First-principles data

| Compound | Symmetry | Theory | Result | observed |
|---|---|---|---|---|
| CaCo₂BP | I4mm, tetragonal | r²SCAN | modulus of rigidity 80.0 GPa; Young's modulus of elasticity 191 GPa; Poisson's ratio 0.19; volumetric mass density 4.94 g cm⁻³; K 91.5 GPa; elastic anisotropy (universal index) 1.2 | - |
| Rh5Zn3 | Cmmm | r²SCAN | plasma frequency ω_p 3.56 eV; √⟨v_F²⟩ 2.78 ×10⁵ m/s; product of electrical resistivity ρ and carrier mean free path λ 12.0 ×10⁻¹⁶ Ω m²; minimum plasma frequency 3.23 eV; plasma frequency along the direction where it is highest 3.97 eV; ρλ along the most favorable axis 9.86 ×10⁻¹⁶ Ω m² | - |
| Ac₂MgMoO₆ | P1̄, triclinic | r2SCAN+U | electron effective mass m_e* along the a direction 1.4 m₀; m_e* along b 1.9 m₀ | - |
| TlTiF4 | C2/c | r2SCAN+U | distance between the nearest titanium and fluorine atoms 1.90 Å; distance between the nearest thallium and fluorine atoms 2.62 Å | - |
| Pt₂VS₆ | P1̄, triclinic | r2SCAN+rVV10 | B_0 44 GPa | - |
| Li₂IrAgH₆ | P3̄m1, trigonal | r²SCAN | electron band mass 0.50 m₀ | - |
| KH₂C₁₀O₈S₄ | P1̄, triclinic | r²SCAN | average volume per atom 14 Å³/atom | volume = 13.72 Å³/atom (293 K, diffraction) |
| ScNiRuSn | F4̄3m, cubic | r²SCAN | density of states at the Fermi level with spin-orbit coupling 0.39 per eV per atom | - |